Computed values

## C22H12Se4 [P-1]
rVV10 results
hole conductivity effective mass (directional harmonic mean): 2.125 m_0
VRH shear modulus G: 5.33 GPa
E_Hill: 14.36 GPa
Poisson's ratio (Voigt–Reuss–Hill average): 0.347

## NaCN [R3m, No. 160]
HSE06 results
remark: doubtful
hole conductivity effective mass (directional harmonic mean): 5.635 m_0

## ordered NaIn0.5Al0.5S2 [I-4, No. 82]
vdW-DF3-opt2 results
hole conductivity effective mass (directional harmonic mean): 0.729 m_0

## KNaNb2O6 [Pmm2]
PBEsol results
remark: doubtful
hole conductivity effective mass (directional harmonic mean): 1.579 m_0

## C6H3F3 [C2/c]
r2SCAN+D3(BJ) results
remark: doubtful
hole conductivity effective mass (directional harmonic mean): 5.518 m_0

## PS3F [Pc]
rev-vdW-DF2 results
hole conductivity effective mass (directional harmonic mean): 1.116 m_0

## C2H6Zn [P21/c, No. 14]
r2SCAN+D3(BJ) results
remark: doubtful
hole conductivity effective mass (directional harmonic mean): 1.718 m_0

## LaCrO3 [Imma]
PBEsol results
remark: doubtful
hole conductivity effective mass (directional harmonic mean): 3.162 m_0

## Ag3TlZrS4 [P-43m], -1% biaxial strain in the (001) plane
LAK results
hole conductivity effective mass (directional harmonic mean): 0.852 m_0

## Y2Si2O7 [Fd-3m, No. 227]
PBEsol results
hole conductivity effective mass (directional harmonic mean): 1.448 m_0
VRH shear modulus G: 140.2 GPa
E_Hill: 351.0 GPa
elastic tensor component C11: 427.6 GPa
elastic tensor component C12: 139.3 GPa
experiment: Y2Si2O7 (C2/m): shear modulus 65 GPa; Y2Si2O7 (beta (type C), C2/m): Young's modulus 188 GPa (ceramic, 300 K, nanoindentation)

## YLuAl2O6 [P-3m1]
r²SCAN results
hole conductivity effective mass (directional harmonic mean): 1.274 m_0

## AuIn5S4Se4 [P-42m, No. 111]
PBEsol results
remark: doubtful: the gap is so narrow that the bands may be inverted
hole conductivity effective mass (directional harmonic mean): 0.286 m_0

## Lu2AlNbO7 [Cm, No. 8]
LAK results
hole conductivity effective mass (directional harmonic mean): 3.461 m_0

## ScBr2I [C2/m, No. 12], +1.2% biaxial strain in the (001) plane
LDA results
remark: doubtful
hole conductivity effective mass (directional harmonic mean): 0.815 m_0

## 1T-PtS2, +3% biaxial strain in the (10-10) plane, other dimensions held
LMBJ results
hole conductivity effective mass (directional harmonic mean): 0.740 m_0

## AgCuMgSiSe4 [I-4, No. 82]
PBEsol results
hole conductivity effective mass (directional harmonic mean): 0.283 m_0
median optical excitation energy: 4.390 eV

## ScSbSe3 [P21/m], +1.6% biaxial strain in the (001) plane, other dimensions held
r2SCAN+D3(BJ) results
hole conductivity effective mass (directional harmonic mean): 0.605 m_0
strain-induced change in total energy: 4.441 meV/atom
mean in-plane stress σ_∥ (positive = tensile): 1.632 GPa

## IrSbP [P21/c, No. 14], +0.8% biaxial strain in the (001) plane
PBEsol results
hole conductivity effective mass (directional harmonic mean): 0.430 m_0
strain-induced change in total energy: 2.702 meV/atom
mean in-plane stress σ_∥ (positive = tensile): 2.947 GPa

## SrPbF6 [R-3, No. 148]
PBEsol results
remark: doubtful
hole conductivity effective mass (directional harmonic mean): 5.845 m_0

## ordered Cd0.75Hg0.25S [Pmm2, No. 25]
mTASK results
hole conductivity effective mass (directional harmonic mean): 0.397 m_0

## Sr2Ca2Sb2S [I4/mmm, No. 139]
rSCAN results
hole conductivity effective mass (directional harmonic mean): 0.393 m_0

## C16H4Cl4N4 [P-1, No. 2], at 2 GPa
r2SCAN+D3(BJ) results
remark: doubtful
hole conductivity effective mass (directional harmonic mean): 1.576 m_0

## KZnCoH6 [P312, No. 149], at 10 GPa
TASK results
hole conductivity effective mass (directional harmonic mean): 1.407 m_0

## AgAlO2 [P63/mmc, No. 194], +6.75% shear strain between [0001] and [11-20]
PBEsol results
remark: doubtful: two programs disagree under PBEsol
hole conductivity effective mass (directional harmonic mean): 3.259 m_0